Calculated properties

formula & space group & system & theory & remark & result & lab value \\
\hline
ordered Ta0.5Nb0.5Sb & Pc & - & DFT (PBEsol) & - & volume 20.7 Å³ per atom & - \\
ScTaGa2As2 & F222 & - & DFT (r2SCAN) & doubtful: it includes the strain energy of another functional's geometry & energy of formation -0.42 eV per atom & - \\
zinc-blende BeSe & - & - & DFT (PBEsol) & - & shear modulus (Hill average) 53.62 GPa; Young's modulus (Hill average) 131.3 GPa; elastic constant C11 130.7 GPa; elastic constant C12 53.69 GPa; elastic constant C44 66.92 GPa & - \\
rutile NbO2 & P4_2/mnm & - & DFT (r2SCAN) & - & energy of formation -2.74 eV per atom & formation enthalpy = -797 kJ/mol (rutile type) \\
ordered ZrS1.5Se0.5 & P3m1 & - & PBE+D3(BJ) & - & density 4.340 g/cm³; mean distance to the nearest neighbour 2.578 Å; lattice constant a 3.668 Å; lattice constant c 11.74 Å; mean distance from the Zr site to its 6 nearest neighbours 2.590 Å & - \\
ordered Ba0.5Ca0.5HfO3 & Pm & +1.5% uniaxial strain along [010] & PET-MAD-S 1.6 (machine-learned potential) & - & volume 14.3 Å³ per atom & - \\
ordered Hf0.75Zr0.25O2 & Pmm2 & -1.5% biaxial strain in the (010) plane & r²SCAN+rVV10 & - & calculated smallest direct gap 4.955 eV & - \\
TiTeSe & P3m1 & on the lattice of PdTeSe & r²SCAN+rVV10 & - & mean Fermi velocity 2.346 10⁵ m/s & - \\
LiPd2FeO4 & C2/m & - & DFT (PBE) & - & shortest distance from O to its first shell of neighbours 1.849 Å; longest distance from O to its first shell of neighbours 2.018 Å & - \\
Zn2HfSiO6 & R3 & - & DFT (PBEsol) & - & volume 10.1 Å³ per atom & - \\
ordered Mg0.5Zn0.5O & C2/m & +2% uniaxial strain along [001], other dimensions held & DFT (PBEsol) & - & mean distance to the nearest neighbour 2.123 Å; shortest distance from Zn to its first shell of neighbours 2.140 Å; longest distance from Zn to its first shell of neighbours 2.160 Å & - \\
Sr2BiAsO6 & I4/m & -1.5% biaxial strain in the (001) plane & DFT (PBE) & - & strain normal to the (001) plane 1.068 % & - \\
SiCO4 & P2 & +4.5% biaxial strain in the (001) plane & DFT (PBEsol) & without LO-TO splitting & top optical phonon 1242 cm⁻¹ & - \\
BiSbTe3 & - & two-dimensional (2D) nanosheet & DFT (PBE) & - & electron affinity 4.45 eV & - \\
MnIn2O4 & Fd-3m & +1.5% biaxial strain in the (001) plane, other dimensions held & AM05+U & - & net moment 0.00 μB per atom & - \\
ordered Hf0.25Zr0.75O2 & P-4m2 & -1.6% biaxial strain in the (001) plane & DFT (PBE) & - & mean electron mass 0.93 electron masses & - \\
PtNi3Ge4 & P4/mmm & - & DFT (PBEsol) & - & volume 13.4 Å³ per atom & - \\
ScSbSeTe2 & R3m & -3% biaxial strain in the (0001) plane & PBE+D3(BJ) & - & strain normal to the (0001) plane 2.256 % & - \\
MnPtGa & P6_3/mmc & +0.5% uniaxial strain along [1-100] & DFT (PBEsol) & - & volume 14.2 Å³ per atom & unstrained MnPtGa (P63/mmc): volume = 15.08 Å³/atom (diffraction) \\
PdInAl & F-43m & - & DFT (PBE) & - & lowest optical phonon at the zone centre (negative if imaginary) 163.7 cm⁻¹ & - \\
YMg3Si2 & P6/mmm & at 0.5 GPa & DFT (PBE) & - & density of states within about 0.2 eV of the Fermi level 0.476 states/eV per atom & - \\
TiTaSiGe & Pmmm & - & DFT (PBE) & - & longest distance from Ge to its first shell of neighbours 3.032 Å & - \\
Sr2NiMoO6 & Fm-3m & - & PET-OMat-S (machine-learned potential) & - & volume 12.6 Å³ per atom & Sr2NiMoO6 (I4/m): volume = 12.16 Å³/atom (diffraction) \\
Hf3GeO8 & P4/mmm & - & HSEsol & - & calculated smallest direct gap 1.212 eV & - \\